Q: What does MACE-MPA-0 (machine-learned potential) give for Nd2O2Te [P-3m1] (remark: without LO-TO splitting)?
A: The maximum zone-center phonon frequency (no LO-TO splitting) is 352 cm^-1.

Q: What does PBE give for ordered Sn0.25Si0.75 [P-4m2, no. 115] (remark: without LO-TO splitting)?
A: The maximum zone-center phonon frequency (no LO-TO splitting) is 443 cm^-1.

Task: estimate the MACE-MPA-0 (machine-learned potential) result for Sr2ZrTiO6 [Fm-3m] (remark: without LO-TO splitting).
Answer: maximum zone-center phonon frequency (no LO-TO splitting) 814 cm^-1

Q: What does PET-OMAD-S (machine-learned potential) give for YAlN2 [P3m1, no. 156] (fixed InAlN2 cell) (remark: without LO-TO splitting)?
A: The maximum zone-center phonon frequency (no LO-TO splitting) is 782 cm^-1.

Task: estimate the r2SCAN result for Sc3InGa2N6 [P3m1, no. 156] ((0001) plane strained biaxially by -3.6%) (remark: without LO-TO splitting).
Answer: maximum zone-center phonon frequency (no LO-TO splitting) 730 cm^-1

Task: estimate the Tersoff (force field) result for ordered Si0.5Ge0.5 [P-6m2, no. 187] (remark: without LO-TO splitting).
Answer: maximum zone-center phonon frequency (no LO-TO splitting) 507 cm^-1
Experiment gives Si0.5Ge0.5 (diamond-type random alloy, Fd-3m) a highest zone-centre phonon of 490 cm⁻¹ (film, 300 K, Raman scattering).

Q: What does PBE give for B1 niobium carbide (remark: without LO-TO splitting)?
A: The maximum zone-center phonon frequency (no LO-TO splitting) is 517 cm^-1.
In the lab, it shows a zone-centre TO phonon of 17 THz (zone-centre optical mode, TO and LO not distinguished).

Q: What does revPBE give for α-GeTe [R3m] (-0.75% biaxial strain in the (0001) plane) (remark: without LO-TO splitting)?
A: The maximum zone-center phonon frequency (no LO-TO splitting) is 168 cm^-1.
In experiments on unstrained GeTe (rhombohedral, R3m), the highest zone-centre phonon is 140 cm⁻¹ (A1 mode, Raman).

Task: estimate the LDA result for molybdenum phosphide [P-6m2, no. 187] ((0001) plane strained biaxially by -0.8%) (remark: without LO-TO splitting).
Answer: maximum zone-center phonon frequency (no LO-TO splitting) 426 cm^-1
Measurements on unstrained MoP (P-6m2) find a highest zone-centre phonon of 409 cm⁻¹ (single crystal, Raman at room temperature).

Task: estimate the PBEsol result for ordered In0.25Al0.75N [P3m1, no. 156] (remark: without LO-TO splitting).
Answer: maximum zone-center phonon frequency (no LO-TO splitting) 807 cm^-1

Task: estimate the PET-MAD-S 1.6 (machine-learned potential) result for cubic BaZrO3 [Pm-3m] (-2.4% uniaxial strain along [111]) (remark: without LO-TO splitting).
Answer: maximum zone-center phonon frequency (no LO-TO splitting) 505 cm^-1
As measured, unstrained BaZrO3 (cubic perovskite, Pm-3m) has a highest zone-centre phonon of 516 cm⁻¹ (single crystal, infrared reflectivity with Kramers-Kronig analysis).

Task: estimate the GFN1-xTB (tight binding) result for ordered Sn0.25Ge0.75 [P6_3mc, no. 186] ((0001) plane strained biaxially by +0.5%) (remark: without LO-TO splitting).
Answer: maximum zone-center phonon frequency (no LO-TO splitting) 239 cm^-1

Task: estimate the PBE+D3(BJ) result for ordered AlP0.25As0.75 [I-42m, no. 121] (remark: without LO-TO splitting).
Answer: maximum zone-center phonon frequency (no LO-TO splitting) 413 cm^-1

Task: estimate the PBE+D3(BJ) result for antimony tribromide [C2/m, no. 12] (-1.6% uniaxial strain parallel to [100]) (remark: without LO-TO splitting).
Answer: maximum zone-center phonon frequency (no LO-TO splitting) 196 cm^-1

Q: What does PET-OMAD-S (machine-learned potential) give for GeSi2 [P3m1, no. 156] (remark: without LO-TO splitting)?
A: The maximum zone-center phonon frequency (no LO-TO splitting) is 480 cm^-1.

Q: What does PET-MAD-S 1.6 (machine-learned potential) give for C11b Hf2Cu (+1.2% uniaxial strain parallel to [001]) (remark: without LO-TO splitting)?
A: The maximum zone-center phonon frequency (no LO-TO splitting) is 157 cm^-1.